First-principles data

- CdMgO2 (space group #8): MACE-MPA-0 (machine-learned potential) atomic volume 14.4 A^3/atom
- ScInGa2O6 (space group P-6m2), 2 + 2 superlattice: LDA atomic volume 11.0 A^3/atom
- In2Al2SbAsP2 (space group Pmm2), 1 + 1 superlattice: LDA atomic volume 24.9 A^3/atom
- CuPt-ordered GaInSb2: PET-OMAD-S (machine-learned potential) atomic volume 31.6 A^3/atom
- AlB2-type TaB2 (space group P6/mmm): LAK atomic volume 9.3 A^3/atom; vs lab value: volume 8.90 Å³/atom (diffraction)
- TiZr (space group #164), superlattice with 2/2 periodicity: PET-OMAD-S (machine-learned potential) atomic volume 19.6 A^3/atom
- RuIrCo (space group P3m1): SevenNet-l3i5 (machine-learned potential) atomic volume 13.4 A^3/atom
- Nb2TaHfC4 (space group #187), superlattice with 2/2 periodicity: MACE-MPA-0 (machine-learned potential) atomic volume 13.4 A^3/atom
- HfNbCN (space group R3m), 4 + 4 superlattice: MACE-MPA-0 (machine-learned potential) atomic volume 11.6 A^3/atom
- TaWN (space group R-3m), 4 + 4 superlattice: PET-OMat-S (machine-learned potential) atomic volume 12.8 A^3/atom
- TiSi2C3 (space group P63mc): PBEsol atomic volume 11.2 A^3/atom
- palladium: PBEsol atomic volume 14.5 A^3/atom; vs lab value: volume 14.71 Å³/atom (diffraction)
- aluminium antimonide: PBEsol atomic volume 29.3 A^3/atom; vs lab value: volume 28.86 Å³/atom (diffraction)
- RhNiCu (space group P3m1): PBEsol atomic volume 12.0 A^3/atom
- hcp metallic lithium: PBEsol atomic volume 20.1 A^3/atom; vs lab value: volume 21.34 Å³/atom (78 K, diffraction)
- Sb4S2TeSeI4 (space group Pm), 2 + 2 superlattice: PBE+D3(BJ) atomic volume 30.8 A^3/atom
- SnPdAg2 (space group #31): PET-OMat-S (machine-learned potential) atomic volume 18.2 A^3/atom
- Sn2Co4VTi (space group #129), superlattice with 2/2 periodicity: PBEsol atomic volume 13.3 A^3/atom
- antifluorite disodium selenide: PBEsol atomic volume 25.9 A^3/atom; vs lab value: volume 26.31 Å³/atom (diffraction)
- Ti2Hf2CN (space group #119), superlattice with 1/1 periodicity: PBEsol atomic volume 14.2 A^3/atom
- body-centered cubic vanadium metal: PBE atomic volume 13.5 A^3/atom; vs lab value: volume 13.83 Å³/atom (diffraction)
- LuLa3 (space group #44): MACE-MPA-0 (machine-learned potential) atomic volume 35.1 A^3/atom
- WSiGe (space group Cmmm), 1 + 1 superlattice: PBE atomic volume 14.6 A^3/atom
- CoB (space group Cmcm): PBE atomic volume 7.8 A^3/atom; vs lab value: CoB (Pnma): volume 7.86 Å³/atom (diffraction)